DFT results

formula; space group; system; theory; remark; calculated bandgap energy [eV]; expt.
L21 AuAgZn₂; -; (110)-oriented surface, 8.8 Å thick layer; r²SCAN+rVV10; -; 0.00; -
monoclinic YNbO₄; P2/c; (001)-oriented surface, 8.0 Å thick layer; HSE06@PBE; -; 5.53; bulk YNbO4 (C2/c): band gap 4.4 eV (transmittance)
umangite (Cu₃Se₂); -; (100)-oriented surface, 6.2 Å thick layer; r2SCAN meta-GGA; -; 0.00; -
rhombohedral Sc₂AlInO₆; R3; -; B3LYP; -; 5.57; -
orthorhombic MnFe₂Co; Imm2; (010)-oriented surface, 6.0 Å thick layer; r2SCAN meta-GGA; -; 0.00; -
Hg7Se2Te5; Cm; -; DFT-LDA; -; 0.00; -
monoclinic Na₃LiC₂O₆; Cm; -; GGA-PBE; -; 4.05; -
monoclinic SnPtS₄; P2/m; -; r²SCAN+rVV10+SOC; -; 0.89; -
tetragonal LiBeAs; P4/nmm; (100)-oriented surface, 11.3 Å thick layer; HSE06@PBE; -; 1.84; -
ilmenite-type ZnSnO3; R-3; -; GGA-PBEsol; -; 1.39; optical gap 3.7 eV (at an unstated temperature, by optical absorption)
monoclinic TeCrO₆; Pm; 2D sheet, 2 monolayers; GGA-PBE; doubtful; 0.42; -
KF; Fm-3m; (110) surface, 15.0 Å film; GGA-PBEsol; -; 4.82; bulk KF (rocksalt, Fm-3m): band gap 10.9 eV (80 K, direct, Γ15(3/2)-Γ1 interband threshold, optical absorption)
trigonal In₃P₂Sb; P3m1; (112̄0)-oriented surface, 4.4 Å thick layer; HSE06 hybrid DFT; -; 2.20; -
monoclinic ordered Si₀.₅Ge₀.₅; C2/c; (001)-oriented surface, hydrogen-terminated film, 4.8 Å thick; GGA-PBEsol; -; 1.77; Si0.5Ge0.5 (alloy, amorphous): optical gap 1.45 eV (film, hydrogenated a-Si,Ge:H, about 50 at.% Ge, glow discharge, Tauc plot)
tetragonal TiIn; P4/mmm; (110)-oriented surface, 10.5 Å thick layer; GGA-PBEsol; -; 0.00; -
ZrSnS4; P2/m; sheet, 2 layers; r²SCAN+rVV10; -; 0.56; -